First-principles data

NaCl-type SnSb was studied in r2SCAN meta-GGA, where its DOS within ~0.2 eV of E_F equals 0.401 states/eV per atom and its average electron speed at the Fermi level equals 14.10 10⁵ m/s.
In experiments on MnS2 (pyrite, Pa-3), the ordered moment is 5 μB (for Mn). MnS2 (space group Pa-3) was studied in DFT (PBEsol), where its DOS within ~0.4 eV of E_F equals 0.649 states/eV per atom, its spin polarization around the Fermi energy equals -95.04 % and its largest on-site spin moment equals 1.094 μ_B.
Within SevenNet-l3i5 (machine-learned potential), BaSrTa2O6 (space group No. 123) is found to have an elastic modulus C44 of 45.37 GPa, a ν_VRH of 0.332, a longitudinal wave velocity of the polycrystalline aggregate of 5.770 km/s, a transverse wave speed c_T in a polycrystalline solid of 2.895 km/s and a Θ_D (elastic) of 403.2 K.
YScN2 (space group No. 123) was studied in HSE06 hybrid DFT, where its computed minimum direct band gap equals 0.958 eV.
Within DFT-LDA, ThPt2 (space group Fd-3m) is found to have a volume of 19.0 Å^3/atom.
Within r2SCAN meta-GGA, Hf2N2Se (space group No. 164) (with the lattice vectors of Hf2N2S) is found to have a m_h* (harmonic average over directions) of 0.408 m0, an arithmetic mean of the Voigt and Reuss shear moduli of 104.6 GPa, a VRH Young's modulus of 269.6 GPa, an elastic modulus C11 of 345.2 GPa and an elastic modulus C12 of 180.1 GPa.
FeHg3OF6 (space group No. 186) was studied in r2SCAN meta-GGA, where its net magnetic moment μ equals 0.00 μB/atom.
As measured, AgNO3 (Pbca) has a volume of 12.97 Å³/atom (diffraction). AgNO3 (space group No. 160) was studied in MACE-MPA-0 (machine-learned potential) (remark: doubtful: it relaxed to a cell whose proportions differ from the given one's by over 8%), where its volume equals 14.5 Å^3/atom.
Within DFT (PBEsol), AcN (space group No. 186) is found to have a lowest zone-center optical phonon frequency (negative if imaginary) of 60.22 cm-1.
Within DFT (PBE), CdHgS2 (space group P-4m2) (remark: without LO-TO splitting) is found to have a highest phonon wavenumber at q = 0 (without LO–TO splitting) of 264 cm-1.
Within PET-MAD-S 1.6 (machine-learned potential), Ba4Nb2O9 (space group No. 176) (under biaxial strain of +0.8% in the (0001) plane) is found to have a strain energy per atom of 1.007 meV/atom and an avg. in-plane stress (+ = tension) of 1.144 GPa.
Within DFT (PBEsol), WC-type TaC (space group P-6m2) is found to have a DOS within ~0.2 eV of E_F of 0.843 states/eV per atom and an average electron speed at the Fermi level of 3.632 10⁵ m/s.
Within LAK, Nb3MoN4 (space group Pmm2) is found to have a computed band gap of 0.00 eV.
SnBi2S6 (space group No. 146) (under biaxial strain of +1% in the (0001) plane) was studied in PBE+D3(BJ), where its DOS within ~0.2 eV of E_F equals 0.476 states/eV per atom, its strain energy per atom equals 0.932 meV/atom and its avg. in-plane stress (+ = tension) equals 0.595 GPa.
Within rVV10, TaWCN (space group R3m) is found to have a DOS within ~0.2 eV of E_F of 0.313 states/eV per atom and an average electron speed at the Fermi level of 6.777 10⁵ m/s.
Within SCAN, Pt6AgIn (space group No. 123) (under biaxial strain of +2% in the (110) plane) is found to have a DOS within ~0.2 eV of E_F of 0.898 states/eV per atom.